Crystal; Space group; System; Theory; Remark; Calculated energy band gap [eV]; expt.
ordered Zn0.5Cd0.5Te; P-4m2, No. 115; -; PBEsol; -; 0.9; -
Bi2TiAlO6; P4/mmm, No. 123; at 1.5 GPa; r²SCAN; -; 0.0; -
Y4AsO4Cl; C2/m, No. 12; -; PBE0@PBE; -; 1.8; -
RuCoNiSi6; Imm2, No. 44; -; revPBE; -; 0.0; -
NbMoAl10; R-3; -; LDA; -; 0.0; -
ordered Ga0.6Al0.4Sb; Imm2, No. 44; -; HSE06@PBE; -; 1.1; Ga0.6Al0.4Sb (alloy, F-43m): band gap 1.16 eV (300 K, cast ingot, p-type 8.6e17 to 2.8e18 cm-3, optical)
Mg3CdSnSiO8; R3m; -; PBE0; -; 4.3; -
GeSi2; Cm; -; B3LYP; doubtful: the step to a band edge, which was taken from another method's bands, may not hold here; 1.5; -
TiMoS5; Pmn21, No. 31; -; PBEsol; -; 0.0; -
CdBeSSe; P3m1; -; RPBE; -; 1.1; -
La8N4S3Se3; Pm, No. 6; -; HSE06@PBE; -; 1.9; -
LiInO2; I41/amd; -; LDA; -; 1.9; band gap 4.0 eV (tetragonal, powder, UV-vis diffuse reflectance)
PbMoO3; Pm-3m, No. 221; at 20 GPa; LAK; -; 0.0; -
WAl3N2; Imm2, No. 44; -; LAK; -; 0.0; -
Zr4C3N; R-3m, No. 166; +0.8% (10-10) biaxial strain; AM05; -; 0.0; -
BaTiO3; Amm2; +3.6% biaxial strain in the (001) plane; PBEsol; -; 2.0; unstrained BaTiO3 (P4mm): band gap 3.1 eV (single crystal)